Calculated properties

## ordered Cd0.75Hg0.25Se (space group Pm-3m)
SevenNet-0 (machine-learned potential) results
volume per atom: 24.1 Å3/atom

## Cu2FeGa4 (space group I4/mmm)
HSE06 results
volume per atom: 14.1 Å3/atom

## ordered Mg0.75Zn0.25O (space group P3m1), +1.5% isotropic strain within the (0001) plane
r2SCAN results
volume per atom: 12.0 Å3/atom

## CoTiW2 (space group Imm2)
r2SCAN results
volume per atom: 14.7 Å3/atom

## Si (space group Ia-3), +1% isotropic strain within the (111) plane
vdW-DF2 results
volume per atom: 20.7 Å3/atom
observed: unstrained Si (Ia-3): volume = 18.26 Å³/atom (diffraction)

## L21 AlFe2V
PET-OMat-S (machine-learned potential) results
volume per atom: 11.6 Å3/atom

## TaW2Mo2 (space group I4/mmm)
r2SCAN+SOC results
volume per atom: 16.2 Å3/atom

## CaCo2GeP (space group I4mm)
MACE-MPA-0 (machine-learned potential) results
volume per atom: 15.4 Å3/atom

## scheelite O4ScV
HSE06 results
volume per atom: 10.4 Å3/atom
observed: O4ScV (I41/amd): volume = 11.79 Å³/atom (296 K, diffraction)

## N2SiZn (space group R3m), 5 GPa
PBEsol results
volume per atom: 10.2 Å3/atom

## SiTe2 (space group I-42d)
PBEsol results
volume per atom: 32.2 Å3/atom

## wurtzite AlSb
WC results
volume per atom: 29.1 Å3/atom
observed: AlSb (F-43m): volume = 28.86 Å³/atom (diffraction)

## Ag2Br4Zn (space group I-4)
TM results
remark: doubtful: it relaxed to a cell whose proportions differ from the given one's by over 8%
volume per atom: 27.7 Å3/atom

## Ta2AsPO10 (space group P-4m2)
SevenNet-0 (machine-learned potential) results
volume per atom: 12.8 Å3/atom

## Cd3Pd3Zn2 (space group Immm)
r2SCAN+rVV10 results
volume per atom: 16.0 Å3/atom

## Mg3Y (space group Pm-3m)
HSE12 results
volume per atom: 25.5 Å3/atom

## L12 Pt3Sn (space group Pm-3m)
mBEEF results
volume per atom: 15.7 Å3/atom
observed: volume = 16.00 Å³/atom (diffraction)

## ordered InSb0.75As0.25 (space group Pm-3m)
SCAN+rVV10 results
volume per atom: 26.3 Å3/atom

## AcO6ScTe (space group P312), [0001] axis strained uniaxially by -2%
PBEsol results
volume per atom: 14.5 Å3/atom

## BaBr6Na2Sn (space group R3)
MACE-MPA-0 (machine-learned potential) results
volume per atom: 35.7 Å3/atom

## AlIn3N3Sb (space group Cm)
PET-OMat-S (machine-learned potential) results
volume per atom: 18.2 Å3/atom

## Hg4MgSTe4 (space group Imm2)
PET-OMat-S (machine-learned potential) results
volume per atom: 34.0 Å3/atom

## Rh5Zn (space group P4/mmm), +1.6% biaxial strain in the (001) plane
rVV10 results
volume per atom: 14.6 Å3/atom

## AgF5Fr (space group C2/m), +2% isotropic strain within the (010) plane
HISS results
volume per atom: 19.9 Å3/atom

## Ti3Pd (space group Cmcm)
optPBE-vdW results
volume per atom: 16.5 Å3/atom

## NiRuSc2 (space group Fm-3m)
PBEsol results
volume per atom: 15.6 Å3/atom

## CrMoPd8 (space group P4/m)
r2SCAN+rVV10 results
remark: not the ground state
volume per atom: 14.6 Å3/atom

## CoGaHfRu (space group F-43m)
r2SCAN results
volume per atom: 14.3 Å3/atom

## CHf2N2W2 (space group Imm2)
HSE06 results
volume per atom: 12.1 Å3/atom

## PdV5 (space group Cmmm)
r2SCAN results
volume per atom: 13.4 Å3/atom

## CdCs2La2Te6Zn (space group Amm2)
r2SCAN results
volume per atom: 40.4 Å3/atom

## γ-GeSe4Sr2
PET-OMAD-S (machine-learned potential) results
volume per atom: 28.1 Å3/atom
observed: volume = 28.70 Å³/atom (diffraction)